Computed values

Compound, Space group, System, Functional, Remark, Result, observed
W3N8, Cmmm, +1% biaxial strain in the (100) plane, rev-vdW-DF2, -, volume 12.3 Å³/atom, -
trigonal GaBP2, "P3m1, No. 156", -, vdW-DF-C09, -, harmonic average of the effective mass of holes over crystal directions 0.315 m_e, -
trigonal ZrTe2, "P-3m1, No. 164", (0001)-plane biaxial strain: -1%, PBE+D3(BJ), -, cell parameter a 3.825 Å; length of lattice vector c 6.544 Å; D_calc 6.938 g/cm^3; mean NN distance 2.875 Å; shortest Te–X distance (X in the first shell) 2.875 Å; first-shell Te bond distance (max.) 2.875 Å, "unstrained ZrTe2 (CdI2 type, P-3m1): a = 3.95 Å; unstrained ZrTe2 (P-3m1): density = 6.38 g/cm³"
hexagonal Ni2Ge, "P63/mmc, No. 194", at 10 GPa, GGA-PBE, "doubtful: the average over energy may be far from the value at the Fermi level itself, and can even change the other way", electronic DOS in a window of about ±0.2 eV centered on the Fermi energy 0.592 states/eV per atom, -
HfNbP2, P63mc, -, PET-MAD-S 1.6 (machine-learned potential), -, E − E(P-6m2 ordering) 1.016 meV/atom, -
tetragonal HfGeO4, "P4/mmm, No. 123", -, HSE, -, theoretical energy gap 0.57 eV, -
trigonal Mg6Se5Te, "P3m1, No. 156", -, revPBE, -, effective mass of electrons 0.20 m_e, -
monoclinic InB3N4, "C2/m, No. 12", -, rev-vdW-DF2, -, electronic DOS in a window of about ±0.4 eV centered on the Fermi energy 0.145 states/eV per atom, -
rhombohedral Y2O3, "R-3c, No. 167", (0001)-plane biaxial strain: -0.75%, PET-OMAD-S (machine-learned potential), -, volume 14.1 Å³/atom, "unstrained Y2O3 (Ia-3): volume = 14.90 Å³/atom (295 K, diffraction)"
orthorhombic GaAlB2N4, "Amm2, No. 38", -, PBE0@PBE, -, theoretical energy gap 5.08 eV, -
hexagonal Mg7Li, "P-6m2, No. 187", -, PET-OMat-S (machine-learned potential), -, volume 22.2 Å³/atom, -
monoclinic ordered Zr0.25Ti0.75O2, "P2/m, No. 10", (010)-plane biaxial strain: -1%, SevenNet-l3i5+D3(BJ) (machine-learned potential), -, strain energy 2.319 meV/atom; ⟨σ_∥⟩ (tension positive) -3.359 GPa, -
Ta2Nb3N5, P-6m2, -, GGA-PBE, doubtful: it includes the strain energy of another functional's geometry, formation enthalpy -1.35 eV atom⁻¹, -
Hf2ZrRuN4, Pmmm, -, r²SCAN, -, cell parameter a 3.212 Å; b lattice parameter 4.536 Å; length of lattice vector c 6.192 Å; D_calc 11.14 g/cm^3; mean NN distance 2.215 Å; shortest Zr–X distance (X in the first shell) 2.249 Å, -
ordered PtSe1.5Te0.5, -, two-dimensional crystal, PBE+D3(BJ), doubtful, valence band maximum below the vacuum level 4.93 eV, -
hexagonal MnNi3GeO7, "P63, No. 173", -, PBE+U, -, max. atomic spin moment m_s 3.090 μB, -